Within r²SCAN, SrTaF7 (space group P2_1) is found to have a volume of 16.1 A^3/atom.
ScSn2 (space group I4_1/amd) was studied in r²SCAN, where its volume equals 23.5 A^3/atom.
CaScGe2 (space group Pmmn) was studied in r²SCAN, where its volume equals 21.6 A^3/atom.
Within HSE, neptunium(VI) oxide (NpO3) (space group I4/mcm) is found to have a volume of 18.0 A^3/atom.
dithulium trisulfide (Tm2S3) (space group Pnma) was studied in r²SCAN, where its volume equals 20.6 A^3/atom. As measured, Tm2S3 (R-3c) has a volume of 24.11 Å³/atom (diffraction).
K2Th5Si12 (space group Immm) was studied in GGA-PBE, where its volume equals 22.6 A^3/atom.
InSnO3F (space group P42/m) was studied in r²SCAN, where its volume equals 16.0 A^3/atom.
K3Na2AlO4 (space group P42/nnm) was studied in GGA-PBE, where its volume equals 18.5 A^3/atom.
Within r²SCAN, BaHo2PdO5 (space group P4/mbm) is found to have a volume of 13.6 A^3/atom. When it is measured, the volume is 13.84 Å³/atom (diffraction).
LaTeCl (space group Pnma) was studied in r²SCAN, where its volume equals 28.7 A^3/atom.
KAlSbH (space group P3m1) was studied in r²SCAN+rVV10, where its volume equals 24.6 A^3/atom.
Within r²SCAN+rVV10, CsHf3H4Te2 (space group P4/mmm) is found to have a volume of 17.1 A^3/atom.
HfB2O5 (space group P21/c) was studied in r²SCAN, where its volume equals 8.5 A^3/atom.
Within r²SCAN+rVV10, WTc6Pt (space group Fm-3m) is found to have a volume of 14.4 A^3/atom.
Within r²SCAN, Bi2MoO6 (space group Aea2) is found to have a volume of 14.1 A^3/atom. When Bi2MoO6 (Pca21) is measured, the volume is 13.64 Å³/atom (diffraction).
Within r²SCAN, SmIrSi (space group I4_1md) is found to have a volume of 20.5 A^3/atom.
Within r²SCAN+rVV10, La3Ni4Si4 (space group I4/mmm) is found to have a volume of 18.1 A^3/atom.
zinc aluminum selenide (ZnAl2Se4) (space group Fd-3m) was studied in r²SCAN+rVV10, where its volume equals 21.0 A^3/atom. When ZnAl2Se4 (I-4) is measured, the volume is 23.58 Å³/atom (diffraction).
Within r²SCAN+rVV10, BaSnOI2 (space group C2/m) is found to have a volume of 32.7 A^3/atom.
Within r²SCAN+U, barium chromate(VI) (BaCrO4) (space group Pnma) is found to have a volume of 15.4 A^3/atom. When it is measured, the volume is 15.38 Å³/atom (diffraction).
Be4B6O12Te (space group I-43m) was studied in r²SCAN, where its volume equals 8.4 A^3/atom.
Sr2Pb5O12 (space group C2/m) was studied in r²SCAN+rVV10, where its volume equals 16.7 A^3/atom.
Ac2CuSi2 (space group Cmcm) was studied in r²SCAN, where its volume equals 25.4 A^3/atom.
TiRe4OsN2 (space group P3m1) was studied in GGA-PBEsol, where its volume equals 11.9 A^3/atom.
KLiY2O4 (space group R3m) was studied in r²SCAN, where its volume equals 14.7 A^3/atom.
Within r²SCAN, Li3AuTe2 (space group Ibam) is found to have a volume of 22.9 A^3/atom.
Within r²SCAN, Ni3BeAlSi (space group Cmcm) is found to have a volume of 10.5 A^3/atom.
Within r²SCAN, IrCu4Zn (space group Cmmm) is found to have a volume of 12.3 A^3/atom.
Within r²SCAN+rVV10, Ca2PCl (space group Fd-3m) is found to have a volume of 25.1 A^3/atom.
Within r²SCAN, Ba4Pd5P3 (space group P1) is found to have a volume of 25.9 A^3/atom.
Within r²SCAN+rVV10, Ta9Bi (space group C2/m) (no spin) is found to have a volume of 19.0 A^3/atom.
Within optB86b-vdW, tetragonal YOCl (space group P4/nmm) is found to have a volume of 16.7 A^3/atom. Experimentally, it has a volume of 16.75 Å³/atom (diffraction).